## CuMn₂Ca₂As₃ (#194)
r²SCAN results
average volume per atom: 20.9 Å3/atom

## Bi2NiMnO6 (R3)
r2SCAN+U results
average volume per atom: 11.8 Å3/atom

## GaMnCrC (#160)
PBE results
average volume per atom: 11.3 Å3/atom

## Ag₂YbEuSb₂ (#156)
r²SCAN results
average volume per atom: 25.6 Å3/atom

## diprotactinium pentoxide (#87)
r²SCAN results
average volume per atom: 13.7 Å3/atom

## TaSF₂ (#123)
PBE results
average volume per atom: 19.8 Å3/atom

## Zn2Ni3O6 (C2/m)
r2SCAN+rVV10 results
average volume per atom: 9.6 Å3/atom

## Pt₂TmSi₂ (#129)
PBE results
average volume per atom: 17.2 Å3/atom
measured: Pt2TmSi2 (I4/mmm): volume = 16.73 Å³/atom (diffraction)